With MACE-MPA-0 (machine-learned potential), we obtain for BiInBa (P6_3/mmc) a volume per atom of 39 Å³/atom.

With PET-OMat-S (machine-learned potential), we obtain for AgScCs2Cl6 (P4/mmm) a heat of formation of -2.0 eV atom⁻¹.

With r²SCAN, we obtain for anatase-type ZrO2 (I4_1/amd) a calculated Eg^dir of 4.705 eV. In the lab, ZrO2 (monoclinic, P21/c) shows a smallest direct gap of 5.3 eV (electron energy loss spectroscopy).

Calculations on Ga2Cu2Se3Te (R3m) with PBE+D3(BJ) yield a heat of formation of -0.1 eV atom⁻¹.

Calculations on SnCsBrI2 perovskite (P4/mmm) (+1.5% (001) biaxial strain) with PET-OMAD-S (machine-learned potential) yield a volume per atom of 44 Å³/atom.

Calculations on GeTi2O6 (C222) (cell parameters taken from GeHf2O6) with r²SCAN yield a CBM effective mass of 1.37 m_0.

Calculations on SnCuNi2 (Amm2) ([010]–[001] shear strain: +2.25%) with GGA-PBE yield a mean distance to the closest neighbouring atom of 2.571 Å, a shortest Sn–neighbor distance in the first coordination shell of 2.637 Å and a distance from Sn to its farthest first-shell neighbor of 2.744 Å.

Calculations on AlSb (F-43m) with DFT-LDA yield a static k value of 13. Measurements on it find a static permittivity of 11.21 (zincblende, 300 K).

Calculations on CuCl2 (P4/mmm) with PET-MAD-S 1.6 (machine-learned potential) (remark: doubtful: it includes the strain energy of another functional's geometry) yield a heat of formation of -0.4 eV atom⁻¹. In the lab, CuCl2 (C2/m) shows a formation enthalpy of -220.1 kJ/mol (298 K).

With WC, we obtain for CsO (Immm) (+3% uniaxial strain along [001]) a reciprocal of the direction-averaged inverse hole effective mass of 1.545 m_0.

Calculations on Pb2ZrSnO6 (P4mm) with GGA-PBE yield a lowest optical phonon frequency at Γ (imaginary shown as negative) of -63.27 cm-1, an ε∞ (isotropic average) of 6.000, an orientationally averaged refractive index in the long-wavelength limit of 2.450 and a refractive index difference ne − no of -0.064.

With PBEsol+D3, we obtain for InLiOTe (Pmm2) (remark: doubtful: it includes the strain energy of another functional's geometry) a heat of formation of -1.0 eV atom⁻¹.

With PW91, we obtain for Heusler InCu2Lu (Fm-3m) an average DOS within approximately ±0.2 eV of the Fermi level of 0.355 states/eV per atom and an average Fermi velocity of 7.189 10⁵ m/s.

With DFT-LDA, we obtain for CoNi4Si10 (R-3m) (+1.2% biaxial strain in the (0001) plane) a volume per atom of 13 Å³/atom.

Calculations on AlCo2Mo (P4/mmm) with DFT-LDA yield an average DOS within approximately ±0.2 eV of the Fermi level of 0.529 states/eV per atom and an average Fermi velocity of 3.659 10⁵ m/s.

Calculations on Ge3Si3N8 (Pm) with WC yield a volume per atom of 12 Å³/atom.

With GGA-PBE, we obtain for MnKI3 (P6_3/mmc) (remark: without LO-TO splitting) a highest optical phonon frequency at Γ of 160 cm-1.

With HSE06@PBE, we obtain for GeBi3SbS7 (P3m1) (-1% (0001) biaxial strain) a calculated Eg^dir of 0.995 eV.

With GGA-PBEsol, we obtain for Ga5CuSe8 (F-43m) (remark: without LO-TO splitting) a highest optical phonon frequency at Γ of 246 cm-1.

Calculations on 15R-SiC (+1% (0001) biaxial strain) with BLYP+D3(BJ) yield a CBM effective mass of 0.37 m_0. In experiments on unstrained SiC (15R, R3m), the electron mass is 1 m_e.

With PBEsol+SOC, we obtain for Al3GaP2As2 (Pm) (+2.4% strain along [001], no Poisson relaxation) a calculated band gap Eg of 1.0 eV.

Calculations on Mo4S5Se3 (Pm) (Pm atomic arrangement with 25% mixed pairs) with PBE+D3(BJ) yield a mass density of 5.952 g/cc, a mean distance to the closest neighbouring atom of 2.431 Å, a cell parameter a of 5.531 Å, a b-axis length of 3.195 Å, a c lattice constant of 12.33 Å and a conventional-cell β of 90.01 °.

Calculations on MoHf3N2 (Cc) (cell parameters taken from Hf3ZrN2) with DFT-LDA yield an average DOS within approximately ±0.4 eV of the Fermi level of 0.520 states/eV per atom.

Calculations on MoTiN2 (P6_3/mmc) (under 4 GPa pressure) with MACE-MPA-0 (machine-learned potential) yield a volume per atom of 10 Å³/atom.

Calculations on a sheet of Ti2STe2Se with DFT-LDA yield a cell parameter a of 6.851 Å, a mean distance to the closest neighbouring atom of 2.527 Å, a distance between the outermost atomic planes of 3.691 Å, a shortest Ti–neighbor distance in the first coordination shell of 2.384 Å and a distance from Ti to its farthest first-shell neighbor of 2.743 Å.

Calculations on Al2GaInN4 (Aem2) with GGA-PBEsol yield an energy relative to the ordered Pmm2 structure of 0.475 meV per atom.

With GGA-PBE, we obtain for Nb4AsP3 (C2) an average DOS within approximately ±0.4 eV of the Fermi level of 0.266 states/eV per atom.

Calculations on GeTi3O8 (Pmmm) (on the lattice of HfTi3O8) with r²SCAN yield a CBM effective mass of 0.53 m_0.

With r²SCAN, we obtain for AlFe2Mo (Fm-3m) (remark: not the ground state; doubtful: the cell isn't fully relaxed) a net spin moment of 0.7 Bohr magnetons per atom.

Calculations on cubic TiCaO3 (Pm-3m) with HSE yield a calculated band gap Eg of 3.4 eV. Experimentally, TiCaO3 (orthorhombic perovskite, Pnma) has a band gap of 3.5 eV.

With DFT-LDA, we obtain for InAlP2 (P3m1) a volume per atom of 23 Å³/atom.

With GGA-PBEsol, we obtain for In5N2P3 (Cm) (-2% (11-20) biaxial strain) an average DOS within approximately ±0.2 eV of the Fermi level of 0.081 states/eV per atom, a strain energy of 7.781 meV per atom and an average in-plane stress (tensile positive) of -3.022 GPa.